r²SCAN run on ScZrC [Pmmn] finished: theoretical E_g = 0.00 eV
DD-r2SCANH with spin-orbit coupling run on BiSiS3 [R-3] finished: theoretical E_g = 1.38 eV
r²SCAN run on CsCo20As6 [Cmmm] finished: crystallographic density D_x = 8.12 g/cc, energy relative to competing phases = 88 meV per atom, atomization energy per atom = 4.21 eV atom⁻¹, electronic density of states at the Fermi level N(E_F) = 0.55 per eV per atom
r²SCAN run on LaSiO3F [P-62c] finished: E_form = -3.64 eV atom⁻¹
BEEF-vdW run on Cr2Zr2SiO12 [Pbcn] finished: cell volume per atom = 17.0 Å3/atom
r²SCAN run on Sr2HfO4(001) surface [Pbam] finished: surface energy γ = 1.10 J m-2
r²SCAN run on TiMnIr2 [Fm-3m] finished: E_form = -0.78 eV atom⁻¹
r2SCAN+rVV10 run on RbAlTiO4 [P-1] finished: cell volume per atom = 12.8 Å3/atom
r²SCAN run on Os2Al2Si [I4/mmm] finished: crystallographic density D_x = 11.58 g/cc, atomization energy per atom = 6.08 eV atom⁻¹, electronic density of states at the Fermi level N(E_F) = 0.04 per eV per atom
r2SCAN+rVV10 run on RbNbSe2 [P6_3/mmc] finished: cell volume per atom = 23.8 Å3/atom
r2SCAN+rVV10 run on RhIn2Ga [P42/mnm] finished: crystallographic density D_x = 8.15 g/cc, energy relative to competing phases = 24 meV per atom, atomization energy per atom = 3.93 eV atom⁻¹, electronic density of states at the Fermi level N(E_F) = 0.36 per eV per atom
r²SCAN run on Ga8C3N4 [R-3m] finished: G = 95 GPa, modulus of elasticity = 238 GPa
HSE run on Mg5FeSiO8 [Immm] finished: cell volume per atom = 9.7 Å3/atom
rev-vdW-DF2 run on TiSn27O42 [R3] finished: magnetization M = 0.00 μB/atom
HSE run on Si2O3Cl2 [I213] finished: theoretical E_g = 7.32 eV
r2SCAN+U run on RbFeAs2O7 [P21/c] finished: crystallographic density D_x = 4.04 g/cc, energy relative to competing phases = -35 meV per atom
r²SCAN run on Y2Mg2B2N5Cl [R-3m] finished: r2SCAN electronic dielectric constant = 4.42
r²SCAN run on VSbO5 [P-1] finished: cell volume per atom = 14.4 Å3/atom
GGA-PBEsol run on zinc tantalate(10-1) surface [C2] finished: surface energy γ = 0.64 J m-2
r²SCAN run on MnP-type nickel monogermanide, elements: metals (remark: another defect is cheaper) finished: minimum anti-site pair energy = 2.62 eV
r2SCAN+rVV10 run on palladium monoselenide [P4_2/m] finished: crystallographic density D_x = 7.78 g/cc, energy relative to competing phases = -15 meV per atom, atomization energy per atom = 3.95 eV atom⁻¹, electronic density of states at the Fermi level N(E_F) = 0.05 per eV per atom; vs measured: density = 7.8 g/cm³
RPBE run on Co2Pt5B2(0001) surface [P-3m1], slab: large (remark: relaxed again to a volume 9% larger than its try's) finished: ΔE_C (RPBE) = 3.94 eV, CH3 adsorption energy (RPBE) = 0.75 eV, E_ads(C) − E_ads(CH3) (RPBE) = 3.20 eV
LDA run on Zr3N(11-22) surface [P6_322] finished: surface energy γ = 2.23 J m-2
HSE run on CdZn2O3 [Cmc2_1] finished: theoretical minimum direct band gap = 1.87 eV, theoretical electronic band gap E_g with SOC included = 1.86 eV, crystallographic density D_x = 6.10 g/cc, energy relative to competing phases = 8 meV per atom
r2SCAN+rVV10 run on Tl2CdTiTe4(110) surface [I-42m] finished: surface energy γ = 0.26 J m-2
LDA against the same mixture relaxed again run on α-ThSi2-type lanthanum disilicide [I4_1/amd], compare: mixture finished: ΔE_LDA vs. competing-phase mixture = -27 meV per atom
r2SCAN+U run on Mn3Si2O(PO4)6 [P-31c] finished: magnetization M = 0.00 μB/atom
DD-RSH-CAM with spin-orbit coupling run on Mg5Sn2Se3I8 [P-3m1] finished: theoretical E_g = 1.23 eV
HSE run on AlSiTe [R-3m] finished: theoretical minimum direct band gap = 1.93 eV, theoretical electronic band gap E_g with SOC included = 1.45 eV
r²SCAN run on LiRhAl2 [R-3m] finished: E_form = -0.68 eV atom⁻¹
r²SCAN run on rock-salt YSe [Fm-3m] finished: cell volume per atom = 23.9 Å3/atom; vs measured: volume = 23.76 Å³/atom (diffraction)
r2SCAN+rVV10 run on silicon diiodide(21-30) surface [P6_3/m] finished: surface energy γ = 0.20 J m-2